rev-vdW-DF2 predicts that CsCuS6 [P-1] has a cell volume per atom of 25 Å^3/atom. Experiment gives it a volume of 25.24 Å³/atom (diffraction).
r²SCAN0 predicts that V4O7 [P-1] has a calculated min. direct gap of 3.37 eV. When it is measured, the band gap is 0.15 eV.
r²SCANh gives Na3MoO4Cl [P4/nmm] a ΔE_f of -2.2 eV atom⁻¹.
vdW-DF-cx gives Ta2AlC MAX phase a cell volume per atom of 14 Å^3/atom.
r2SCAN meta-GGA predicts that pyrite-type manganese ditelluride (remark: in its own antiferromagnetic order) has a net spin moment of 0.0 μB/atom.
revTPSS gives L10 titanium aluminide an incompressibility of 122 GPa. In the lab, TiAl (γ, P4/mmm) shows a bulk modulus of 111 GPa.
r2SCAN meta-GGA gives scheelite SrWO4 [I41/a] (remark: the highest polar mode's) an ω_TO(Γ) of 808 1/cm.
PBEsol, Reuss's bound at 300 K, on the crystal relaxed again in that predicts that HoPO4 [I41/amd] has an incompressibility of 144 GPa. When it is measured, the bulk modulus is 152 GPa (zircon, single crystal, 300 K, high-pressure single-crystal XRD).
BEEF-vdW predicts that Cr5B3 [I4/mcm] has a spin magnetic moment of Cr of 0.00 μB.
GGA-PBEsol predicts that Pb4(BO3)2(SO4) [P21/c] has a cell volume per atom of 15 Å^3/atom. Experimentally, Pb4(BO3)2(SO4) (P21/c) has a volume of 14.55 Å³/atom (294 K, diffraction).
HSEsol predicts that K4Si23 [Pm-3n] has an a of 10.227 Å. When it is measured, a = 10.275 Å (clathrate I).
HSE06, corrected for spin-orbit coupling predicts that CsTa3O6(SeO3)2 [P-3m1] has a calculated E_g of 4.1 eV.